{"formula": "monoclinic NaOH", "sg": "P21/m", "case": "(010) surface, 11.8 Å film", "xc": "HSE06@PBE", "calculated smallest direct gap [eV]": 4.330}
{"formula": "ordered AlAs0.5Sb0.5 (11-20) surface", "sg": "R3m, #160", "case": "10.6 Å film", "xc": "HSE", "calculated smallest direct gap [eV]": 1.677}
{"formula": "Si2GeN4", "sg": "P21/m", "case": "(010) surface, 7.4 Å film", "xc": "HSE06@PBE", "calculated smallest direct gap [eV]": 2.340}
{"formula": "GeSi5 (010) surface", "sg": "Imm2, #44", "case": "11.6 Å film, hydrogen-capped", "xc": "HSEsol", "calculated smallest direct gap [eV]": 1.511}
{"formula": "ordered W0.5Mo0.5Se2", "sg": "Pmmn, #59", "case": "ultrathin sheet, 2 layers", "xc": "r²SCAN+D3(BJ)", "calculated smallest direct gap [eV]": 1.517, "experiment": "bulk W0.5Mo0.5Se2 (alloy, P63/mmc): smallest direct gap = 1.56 eV (optical absorption at room temperature)"}
{"formula": "ordered SnSe0.5Te0.5 (11-20) surface", "sg": "R-3m, #166", "case": "4.3 Å film", "xc": "HSE", "calculated smallest direct gap [eV]": 1.586}
{"formula": "MgZnSe2", "sg": "P63mc", "xc": "GGA-PBE", "calculated smallest direct gap [eV]": 1.555}
{"formula": "delafossite LaCuO2", "xc": "GGA-PBE", "calculated smallest direct gap [eV]": 2.513}
{"formula": "ordered Ga0.8Al0.2P (100) surface", "sg": "Imm2, #44", "case": "7.8 Å film", "xc": "PBE+D4", "calculated smallest direct gap [eV]": 1.386}
{"formula": "CdI2-type SnSe2", "xc": "HSE06@PBE", "calculated smallest direct gap [eV]": 1.486, "experiment": "smallest direct gap = 1.62 eV (optical measurement)"}
{"formula": "NaLi2H3 (sodium lithium hydride)", "sg": "P-3m1, #164", "case": "(10-10)-oriented surface, 5.3 Å film", "xc": "HSE06@PBE", "calculated smallest direct gap [eV]": 4.066}
{"formula": "ordered MoS0.5Se1.5", "sg": "P2/m, #10", "case": "ultrathin sheet, 2 layers", "xc": "GLLB-SC", "calculated smallest direct gap [eV]": 1.881}
{"formula": "rutile GeO2", "xc": "HSE06@PBE", "calculated smallest direct gap [eV]": 3.624, "experiment": "band gap = 4.6 eV (rutile, single crystal, spectroscopic ellipsometry)"}
{"formula": "Sc2InN3 (scandium indium nitride)", "sg": "P-3m1, #164", "case": "(10-10)-oriented surface, 11.3 Å film", "xc": "HSE", "calculated smallest direct gap [eV]": 0.943}
{"formula": "LiCaN (lithium calcium nitride)", "sg": "Pnma, #62", "case": "(010)-oriented surface, 5.4 Å film", "xc": "r²SCAN", "calculated smallest direct gap [eV]": 0.890}
{"formula": "Ga2AlP2Sb", "case": "(11-20) film, about 8 Å thick (on the ordered crystal's own axes), with As for the outermost Sb", "xc": "GGA-PBE", "calculated smallest direct gap [eV]": 1.259}
{"formula": "Sr2PdO3", "sg": "Immm", "case": "(010) surface, 6.0 Å film", "xc": "HSE", "calculated smallest direct gap [eV]": 0.459}
{"formula": "In2CTe (11-20) surface", "sg": "R3m, #160", "case": "5.9 Å film", "xc": "WC", "calculated smallest direct gap [eV]": 0.415}
{"formula": "CaBiS2F", "sg": "P4/nmm, #129", "case": "ultrathin sheet, 1 layer", "xc": "HSE03", "calculated smallest direct gap [eV]": 1.071}
{"formula": "wurtzite ZnTe", "xc": "HSE06@PBE", "calculated smallest direct gap [eV]": 2.423, "experiment": "ZnTe (P63mc): band gap = 2.3 eV (nanostructure, micro-photoluminescence of single nanowires at room temperature)"}
{"formula": "CdO (cadmium oxide)", "sg": "Fm-3m, #225", "case": "(110)-oriented surface, 11.7 Å film", "xc": "HSE", "calculated smallest direct gap [eV]": 0.516, "experiment": "bulk CdO (rock salt, Fm-3m): smallest direct gap = 2.3 eV"}
{"formula": "ordered Ga0.6Al0.4Sb", "case": "slab model of the (11-20) surface, about 9 Å thick ({110} on the underlying cubic axes), with P for the outermost Sb", "xc": "HSE06@PBE", "calculated smallest direct gap [eV]": 1.019}
{"formula": "Ba2Sb", "sg": "I4/mmm", "case": "(100) surface, 5.3 Å film", "xc": "DFT-LDA", "remark": "doubtful: the gap is so narrow that the bands may be crossed or inverted", "calculated smallest direct gap [eV]": 0.140}
{"formula": "InBr", "sg": "Cmcm", "case": "(010) surface, 6.0 Å film", "xc": "GGA-PBEsol", "calculated smallest direct gap [eV]": 2.309, "experiment": "bulk InBr (Cmcm): smallest direct gap = 2.33 eV (2 K, polarised reflection)"}
{"formula": "InGaSe2", "sg": "C2/m", "xc": "PBE+D3(BJ)", "calculated smallest direct gap [eV]": 0.849}
{"formula": "Ga2AlAs2Sb (010) surface", "sg": "Imm2, #44", "case": "4.1 Å film", "xc": "HSEsol", "calculated smallest direct gap [eV]": 1.785}
{"formula": "hawleyite (CdS)", "case": "(110)-oriented surface, 8.2 Å film", "xc": "GGA-PBEsol", "calculated smallest direct gap [eV]": 1.648, "experiment": "bulk CdS (zincblende, F-43m): band gap = 2.4 eV (300 K, direct)"}
{"formula": "SnPt2S6 (tin platinum sulfide)", "sg": "C2/m, #12", "case": "ultrathin sheet, 1 layer", "xc": "HSE06@PBE", "calculated smallest direct gap [eV]": 2.649}
{"formula": "In2Ga2AlAs5 (indium gallium aluminum arsenide)", "sg": "Cm, #8", "case": "(010)-oriented surface, 6.1 Å film", "xc": "HSE06@PBE", "calculated smallest direct gap [eV]": 1.278}
{"formula": "wurtzite AlN (10-10) surface", "sg": "P6_3mc, #186", "case": "16.2 Å film", "xc": "HSE06@PBE", "calculated smallest direct gap [eV]": 4.172, "experiment": "bulk AlN (P63mc): band gap = 5.9 eV"}
{"formula": "NaZnP (sodium zinc phosphide)", "sg": "P4/nmm, #129", "case": "(100)-oriented surface, 12.0 Å film", "xc": "LAK", "calculated smallest direct gap [eV]": 1.373}
{"formula": "rutile SnO2 (001) surface", "sg": "P4_2/mnm, #136", "case": "6.4 Å film", "xc": "PBE0@PBE", "calculated smallest direct gap [eV]": 3.157, "experiment": "bulk SnO2 (rutile, P42/mnm): band gap = 3.8 eV (powder, UV-vis-NIR diffuse reflectance)"}